Crystal & Space group & System & Theory & Remark & Result & experiment \\
\hline
Ti$_{2}$YS & R3m & - & r2SCAN meta-GGA & without LO-TO splitting & highest zone-center phonon 403 cm-1 & - \\
GaAl$_{2}$As$_{3}$ & I$\bar{4}$m2 & at p = 3 GPa & r2SCAN meta-GGA & - & lattice constant a 3.967 Å; lattice constant c 16.78 Å; density 4.381 g/cm³; mean distance to the nearest neighbour 2.426 Å; shortest distance from Ga to its first shell of neighbours 2.429 Å; longest distance from Ga to its first shell of neighbours 2.429 Å & - \\
NaLiTe & P4/nmm & - & DFT-LDA & - & volume 23.3 Å³/atom & NaLiTe (Pnma): volume 25.07 Å³/atom (diffraction) \\
Ti$_{2}$Hf$_{3}$CN$_{4}$ & P$\bar{6}$m2 & - & PET-OMat-S (machine-learned potential) & - & lowest optical phonon at the zone centre (negative if imaginary) 49.70 cm⁻¹ & - \\
Al$_{2}$Ga$_{2}$SbAs$_{3}$ & Pmm2 & - & HSE06 hybrid DFT & - & computed band gap 1.20 eV & - \\
InGaAl2N4 & R-3m & +2% biaxial strain in the (0001) plane & r2SCAN meta-GGA & - & energy relative to the unstrained cell 13.68 meV/atom; mean in-plane stress, positive in tension 11.17 GPa & - \\
HfSeH2 & R3m & - & DFT (PBEsol) & - & computed band gap 0.27 eV & - \\
ScCu$_{4}$Cd & F$\bar{4}$3m & biaxial ε$_{∥}$ = +1.2%, (110) plane & optPBE-vdW & - & density of states within about 0.2 eV of the Fermi level 0.492 states/eV per atom; energy relative to the unstrained cell 2.353 meV/atom; mean in-plane stress, positive in tension 2.214 GPa & - \\
YTeBr & P4/nmm & - & DFT-LDA & - & electron effective mass 0.42 m_e & - \\
LaPd$_{4}$Ag$_{2}$ & I4/mmm & - & PET-OMAD-S (machine-learned potential) & - & bulk modulus 120 GPa & - \\
Pb$_{3}$Ge$_{5}$ & Amm2 & biaxial ε$_{∥}$ = +1.5%, (010) plane & PET-OMat-S (machine-learned potential) & doubtful: it relaxed to a cell whose proportions differ from the given one's by over 8% & volume 31.1 Å³/atom & - \\
Bi2OS2 & Ibam & - & r2SCAN meta-GGA & - & volume 22.2 Å³/atom & - \\
Nb$_{3}$Ru & P4/mmm & - & PET-OMAD-S (machine-learned potential) & - & shear modulus (Hill average) 57.76 GPa; Young's modulus (Hill average) 157.2 GPa; elastic constant C11 278.2 GPa; elastic constant C12 161.9 GPa; elastic constant C13 125.4 GPa; elastic constant C33 308.3 GPa & - \\
Sn$_{3}$Pb$_{3}$Si$_{2}$ & P3m1 & - & MS1 & - & computed band gap 0.00 eV & - \\
Zn4SSeTe2 & Cm & - & r2SCAN meta-GGA & without LO-TO splitting & highest zone-center phonon 296 cm-1 & - \\
Cs$_{4}$AuBr$_{3}$ & Cmmm & - & PET-OMat-S (machine-learned potential) & - & bulk modulus 10 GPa & - \\
TaNbN2 & Pmm2 & - & RPA@r²SCAN & - & formation energy -1.25 eV/atom & - \\
MnP-type NiGe & - & biaxial ε$_{∥}$ = -1%, (001) plane & HSE06 hybrid DFT & without LO-TO splitting & highest zone-center phonon 283 cm-1 & - \\
CaMnCr4Se8 & F-43m & +0.5% uniaxial strain along [111] & HISS & - & computed band gap 1.62 eV & - \\
CsWBr$_{6}$ & R$\bar{3}$m & biaxial ε$_{∥}$ = +1.5%, (0001) plane & HSE06 hybrid DFT & doubtful: the average over energy may be far from the value at the Fermi level itself, and can even change the other way & density of states within about 0.2 eV of the Fermi level 0.651 states/eV per atom & - \\
Pb$_{7}$Se$_{5}$Te$_{2}$ & R$\bar{3}$m & - & TASK & - & electron effective mass 0.25 m_e & - \\
RhPt$_{2}$Zn & I$\bar{4}$m2 & - & HSE03 & - & volume 14.4 Å³/atom & - \\
ZnInGaGeN$_{4}$ & Pm & - & r2SCAN meta-GGA & - & computed band gap 0.27 eV & - \\
La3TaO7 & C2221 & - & evGW0@r²SCAN & - & computed band gap 5.73 eV & La3TaO7 (orthorhombic weberite, Cmcm): band gap 4.6 eV \\